| crystal | space group | system | method | calculated band gap [eV] | expt. |
|---|---|---|---|---|---|
| cubic RhSi₂ | Fm3̄m, cubic | at the lattice parameters of RhGe₂ | LDA | 0.00 | - |
| rhombohedral Ba₃La₃YO₉ | R3, rhombohedral | - | r²SCAN | 3.44 | - |
| Co3CuAl4 | Pmmm | on the lattice of Rh3CuAl4 | PBEsol+DMFT | 0.00 | - |
| monoclinic C₄H₇BrINTe₂ | Cc, monoclinic | uniaxial [001] strain of -1% | LDA | 1.71 | - |
| tetragonal CIN | P4/nmm, tetragonal | at the lattice parameters of CBrN | HSE06+D3 | 5.31 | - |
| monoclinic Nb₂CoAl₄ | Cm, monoclinic | spin-unpolarized | AM05 | 0.00 | - |
| monoclinic ThSnTe₃ | P2₁/m, monoclinic | - | HSE06 | 1.05 | - |
| monoclinic TaSn₂PtS₈ | P2/m, monoclinic | - | r2SCAN+rVV10 | 0.00 | - |
| trigonal BaMn₂F₆ | P3̄1m, trigonal | parallel spins | HSE06 | 4.63 | - |
| triclinic C₁₂H₈Br₂CuN₄ | P1̄, triclinic | - | HSE06+D3(BJ) | 2.97 | - |
| orthorhombic Ag₂ZnCl₄ | Fmm2, orthorhombic | - | vdW-DF2 | 2.39 | - |
| trigonal Sr₂Al₂Te₅ | P3̄m1, trigonal | - | r2SCAN+D3(BJ) | 0.61 | - |
| tetragonal YIrFeB₂ | I4̄m2, tetragonal | - | r2SCAN+rVV10 | 0.00 | - |
| A7 P | R-3m | - | MS-B86bl | 0.00 | P (black, Cmce): band gap = 0.31 eV (electrical and photoconductivity measurements) |
| kyanite (Al₂SiO₅) | - | - | HSE06 | 7.73 | band gap = 9.4 eV (kyanite, 300 K, normal-incidence specular reflectance) |
| orthorhombic dicalcium cuprate | Immm, orthorhombic | - | MS1 | 0.00 | band gap = 1.7 eV (electron spectroscopy) |
| tetragonal PbSnTe₂ | P4/mmm, tetragonal | - | MS-PBEl | 0.00 | - |
| PbSe | R3m | - | HSE06 | 1.86 | PbSe (halite, Fm-3m): band gap = 0.26 eV (298 K) |
| orthorhombic Ag₂HgGeO₄ | Ama2, orthorhombic | - | mTASK | 0.00 | - |
| orthorhombic ZrTiMo₂Si₂ | Pmn2₁, orthorhombic | at the lattice parameters of HfZrMo₂Si₂ | HSE06 | 0.00 | - |
| orthorhombic Sr₂TaNO₃ | Immm, orthorhombic | +3% (001) biaxial strain, out-of-plane dimension fixed | RS-DDH | 1.92 | - |
| monoclinic CH₇N₇O₄ | Pc, monoclinic | biaxially strained by +3.6% in the (001) plane | r2SCAN0 | 4.96 | - |
| monoclinic ordered Ga₀.₄Sc₀.₆N | C2/m, monoclinic | - | HSE06 | 2.22 | - |
| Cs3Na6SbAs2O12 | I222 | - | HSE06 | 4.63 | - |